Simulation summary

With GGA-PBEsol, we obtain for Hf substituting for Sb (site 2 of 4) in Sb4S3Te3 in P1 (1 in 12) a cell parameter a of 4.107 Å, a lattice parameter b of 6.946 Å, a unit-cell edge length c of 10.21 Å, a ⟨d⟩ from the doped site to its 6 NNs of 2.717 Å and a change in average atomic volume of 0.995 %.

With RPBE, we obtain for Nb substituting for Mo in Ti3MoSi4 in Pmmm (under -1.5% of biaxial strain in the (010) plane (on the ordered crystal's own axes), 1 in 4) (remark: doubtful: it includes the strain energy of another functional's geometry) a substitutional energy of -0.28 eV.

With GGA-PBE, we obtain for a neutral C vacancy (V_C) in cubic Si4C3Ge in P-43m (64-atom cell) (remark: doubtful) an average DOS within approximately ±0.4 eV of the Fermi level of 0.095 states/eV per atom.

Calculations on the (1 1 0) face of tetragonal MnNiAgGa in P4mm (6.1 Å film) with GGA-PBE yield a surface energy σ of 1.16 J m-2.

With GGA-PBEsol, we obtain for Mn substituting for Ti (15-fold site) in Ti5Ge3 in P63/mcm (1 in 20) an average DOS within approximately ±0.4 eV of the Fermi level of 0.741 states/eV per atom, a DOS spin polarization near EF of 3.05 %, a total magnetization of the cell of 3.422 μ_B and a largest single-site spin moment (m_max) of 2.985 μ_B.

Calculations on a neutral Al vacancy (V_Al) (next to 8 Al, 2 Mo and 2 Ti) in monoclinic TiMoAl6 in C2/m (24-atom cell) with r²SCAN yield a mean outward NN displacement Δr around the defect of -0.019 Å and a max. displacement of host atoms of 0.098 Å.

With GGA-PBEsol, we obtain for a neutral N vacancy (V_N) (site 1 of 8) in monoclinic GaAl7N8 in Pm (32-atom cell, from the pure elements) an energy of formation of 6.05 eV.

With GGA-PBEsol, we obtain for the (1 0 0) face of orthorhombic In4AlSb5 in Imm2 (4.6 Å film) a conduction band minimum below the vacuum level of 3.76 eV.

With GGA-PBE, we obtain for the (11-20) face of rhombohedral HfZrCN in R3m (4.9 Å film) (remark: doubtful: it includes the strain energy of another functional's geometry) a surface energy σ of 3.26 J m-2.

With GGA-PBE, we obtain for the (010) surface of InGaAs2 in Cm (6.2 Å film) an ionization energy of 4.88 eV.

Calculations on a neutral native In interstitial (In_i) in rhombohedral InGaAl2Se6 in R3 (30-atom cell) with PBE+D3(BJ) yield a calculated gap between the highest occupied and lowest unoccupied levels of 0.000 eV.

Calculations on a (110) film of Cu (about 9 Å thick, with Ni for the outermost Cu) with GGA-PBEsol yield a magnetic moment of 0.10 μB per atom.

With PBE+D3(BJ), we obtain for rhombohedral Sb2STe2 in R3m a minimum optical phonon frequency ω_min at the Γ point (imaginary modes negative) of 51.95 1/cm.

With HSE, we obtain for YScInN3 in I4mm a calculated bandgap of 1.73 eV.

With DFT-LDA, we obtain for the (0 0 1) face of α-cristobalite silica (7.1 Å film) a calculated bandgap of 3.44 eV. As measured, bulk SiO2 (quartz, P3121) has a band gap of 9.0 eV (approximate).

Calculations on orthorhombic Y3BiO4SeS in Amm2 with GGA-PBEsol yield a cell volume per atom of 17.0 Å³/atom.

With RPBE, we obtain for BPC2 in P2221 (remark: doubtful: it includes the strain energy of another functional's geometry) a formation energy per atom of 0.21 eV atom⁻¹.

Calculations on a neutral Si-on-Ge antisite (site 1 of 3) in Ge3Si3N8 in Cc (28-atom cell, from the pure elements) with PET-OMat-S (machine-learned potential) yield an energy of formation of -2.42 eV.

Calculations on the (1 0 0) face of monoclinic ZrTiSi2 in P21/m (15.4 Å film) with GGA-PBEsol yield an E_vac − EF of 3.60 eV.

With HSE06@PBE, we obtain for the (0 1 0) face of orthorhombic MgZn3O4 in Amm2 (11.9 Å film) (remark: doubtful: the k-points may have missed a band edge, or a crossing of bands) a calculated bandgap of 0.23 eV. In the lab, Mg0.25Zn0.75O (alloy, wurtzite, P63mc) shows a band gap of 3.8 eV (film, 300 K, optical absorption).

With WC, we obtain for B-site C (C_B) in hexagonal TiCrB4 in P6/mmm (25% C) an average DOS within approximately ±0.4 eV of the Fermi level of 0.468 states/eV per atom, a DOS spin polarization near EF of 47.94 %, a total magnetization of the cell of 2.527 μ_B and a largest single-site spin moment (m_max) of 2.219 μ_B.

With GGA-PBEsol, we obtain for tetragonal In5P2As2Sb in I-4m2 a cell parameter a of 4.311 Å, a unit-cell edge length c of 30.40 Å, a density of 5.334 g/cm³, a mean nearest-neighbor separation of 2.615 Å and a shortest interatomic contact of 2.579 Å.

Calculations on a two-dimensional crystal of Mo4S6TeSe with r²SCAN yield an E_mix (reference: Mo2S3Se and Mo2S3Te sheets of the same type) of 2.090 meV/atom.

Calculations on alpha-Al2O3 in R-3c with GGA-PBEsol yield a K0 of 242 GPa. Experimentally, it has a bulk modulus of 253 GPa (corundum, adiabatic).

Calculations on a neutral native Ti interstitial (Ti_i) in orthorhombic HfTi3O8 in C222 (36-atom cell, from the pure elements) with PET-OMat-S+D3(BJ) (machine-learned potential) yield an energy of formation of -0.69 eV.

Calculations on a two-dimensional crystal of 1T-titanium diselenide (5 layers) with vdW-DF yield an E_vac − EF of 5.40 eV.

With vdW-DF2, we obtain for the (0 0 1) face of tetragonal TaSTe in I-4m2 (15.7 Å film) an average DOS within approximately ±0.2 eV of the Fermi level of 0.516 states/eV per atom.

With r²SCAN+D3(BJ), we obtain for WSeS in P-6m2 a cell parameter a of 3.232 Å and a unit-cell edge length c of 25.49 Å.

Calculations on the (1 1 1) face of cubic Pd3Li in Pm-3m (4.5 Å film) with r²SCAN (remark: doubtful: it includes the strain energy of another functional's geometry) yield a surface energy σ of 1.36 J m-2.

With PET-OMat-S (machine-learned potential), we obtain for hexagonal ZrWC2 in P-6m2 a formation energy per atom of -0.44 eV atom⁻¹.

Calculations on trigonal WTaS2Se2 in P3m1 with r²SCAN+rVV10 yield an average DOS within approximately ±0.4 eV of the Fermi level of 0.336 states/eV per atom.

Calculations on a two-dimensional crystal of Ga2TeSe with GGA-PBEsol yield a conduction band minimum below the vacuum level of 3.93 eV.